Computed values

As measured, LaSi (Pnma) has a = 8.392, b = 3.999, c = 6.062 Å (X-ray diffraction, on the paper's own axes). We ran vdW-DF-cx on FeB-type LaSi and found that its length of lattice vector a is 8.387 Å, its b-axis length is 3.971 Å and its lattice constant c is 5.994 Å. Measurements on Cr3Ga (Pm-3n) find a = 4.652 Å (diffraction). We ran GGA-PBE on A15 Cr3Ga and found that its length of lattice vector a is 4.594 Å. We ran HSE06+D3 on orthorhombic perovskite SrZrO3 (Pnma) and found that its computed smallest valence-to-conduction band separation at the same k-point is 5.45 eV. As measured, BaMnF4 (Cmc21) has a = 4.219, b = 15.098, c = 6.001 Å (245 K, diffraction, on the paper's own axes). When BaMnF4 (Cmc21) is calculated with revTPSS, the length of lattice vector a is 4.243 Å, the b-axis length is 15.228 Å and the lattice constant c is 5.998 Å. Measurements on LaAl3 (P63/mmc) find a = 6.667, c = 4.616 Å (hexagonal, precipitate in Ti alloy). We ran optB88-vdW on Ni3Sn-type LaAl3 (P6_3/mmc) and found that its length of lattice vector a is 6.722 Å and its lattice constant c is 4.596 Å. In experiments on YN (Fm-3m), a = 4.877 Å (NaCl type, 296 K). We ran r2SCAN+D4 on rocksalt YN (Fm-3m) and found that its length of lattice vector a is 4.883 Å. When cyanospinel K2Hg(CN)4 is calculated with PBE0, the shear modulus of a randomly oriented polycrystal is 3.67 GPa, the Young's modulus (isotropic average) is 10.2 GPa, the orientation-averaged Poisson's ratio is 0.392, the elastic tensor component C11 is 21.9 GPa, the elastic tensor component C12 is 12.7 GPa and the elastic tensor component C13 is 12.7 GPa. When CsGdZnTe3 (Cmcm) is measured, a = 4.416, b = 16.715, c = 11.699 Å (153 K, diffraction, on the paper's own axes). We ran r²SCAN on CsGdZnTe3 (Cmcm) and found that its b-axis length is 17.080 Å and its lattice constant c is 11.810 Å. When CoPS3 (C2/m) is calculated with B3LYP (remark: it relaxed far from the starting structure), the formation enthalpy is -0.46 eV/atom. As measured, ZnCr2O4 (Fd-3m) has a highest zone-centre phonon of 688 cm⁻¹ (cubic spinel, single crystal, 300 K, Raman scattering). When ZnCr2O4 (Fd-3m) is calculated with optB86b-vdW (remark: without LO-TO splitting), the highest Γ-point phonon frequency is 662 cm-1. When TlPbI3 (Cmcm) is measured, the band gap is 2.3 eV (indirect). When TlPbI3 (Cmcm) (on the r2SCAN+rVV10 structure) is calculated with QSGW, the computed band gap is 3.87 eV. When zincblende GaSb is calculated with DFT-LDA, the volume is 27.7 Å3/atom. Experimentally, Mg3(PO4)2 (P21/c) has a = 7.604, b = 8.239, c = 5.079 Å (farringtonite, Mg3(PO4)2-I, 298 K, P21/n setting, powder XRD, on the paper's own axes). We ran GGA-PBE on farringtonite Mg3(PO4)2 (P21/c) and found that its length of lattice vector a is 5.121 Å, its b-axis length is 8.345 Å, its lattice constant c is 8.959 Å and its lattice angle β is 120.49 deg. When celestine (SrSO4) is calculated with revPBE+D3, the electronic contribution to the dielectric constant is 2.78. When BaAg2SnS4 (I222) is measured, a = 6.885, b = 7.122, c = 8.136 Å (single crystal, single-crystal X-ray diffraction, on the paper's own axes). When BaAg2SnS4 (I222) is calculated with GGA-PBEsol, the length of lattice vector a is 6.766 Å, the b-axis length is 7.092 Å and the lattice constant c is 8.082 Å. Measurements on Cs2Sb (Pnma) find a = 15.985, b = 6.319, c = 10.995 Å (diffraction, on the paper's own axes). We ran r²SCAN on Cs2Sb (Pnma) and found that its length of lattice vector a is 16.409 Å, its b-axis length is 6.455 Å and its lattice constant c is 11.231 Å. Experimentally, CsI (Pm-3m) has a volume of 47.62 Å³/atom (diffraction). When CsCl-type CsI (Pm-3m) is calculated with optB86b-vdW, the volume is 46.4 Å3/atom. Experiment gives ScPt (Pm-3m) a volume of 17.48 Å³/atom (diffraction). We ran PET-MAD (a learned potential that was trained on r2SCAN), at its own relaxed structure and not DFT's on B2 ScPt and found that its volume is 17.6 Å3/atom. In experiments on Cs3Bi2I6Cl3 (P-3m1), the optical gap is 2.07 eV. We ran evGW0 on Cs3Bi2I6Cl3 (P-3m1) (on the r2SCAN+rVV10 structure) and found that its computed band gap is 3.64 eV. In the lab, KVO3 (Pbcm) shows a band gap of 3.1 eV (powder, 295 K, diffuse reflectance). When KVO3 (Pbcm) is calculated with HSEsol, the computed smallest valence-to-conduction band separation at the same k-point is 4.82 eV. When inverse spinel CuFe2O4 (Imma) is calculated with GGA-PBEsol, the volume is 10.1 Å3/atom. As measured, La2O2S (P-3m1) has a formation enthalpy of -1724 kJ/mol (powder, average of compiled experimental values). We ran DFT-LDA on hexagonal La2O2S and found that its formation enthalpy is -3.39 eV/atom. In the lab, Li(H2SeO3)(HSeO3) (Pc) shows an optical gap of 4.9 eV (single crystal, 298 K, approximate value, optical absorption edge). We ran DD-RSH-CAM with spin-orbit coupling on Li(H2SeO3)(HSeO3) (Pc) (on the r2SCAN structure) and found that its computed smallest valence-to-conduction band separation at the same k-point is 7.97 eV. Experiment gives NbN (Fm-3m) a volume of 10.57 Å³/atom (diffraction). When NbN (Fm-3m) is calculated with OFR2, the volume is 10.7 Å3/atom.